DFT results

| Compound | System | Method | Volume [Å³ per atom] | experiment |
|---|---|---|---|---|
| orthorhombic In2Ba2O5 | uniaxial strain ∥ [100]: +1.2% | PBEsol | 17 | unstrained In2Ba2O5 (Ima2): volume = 16.97 Å³/atom (diffraction) |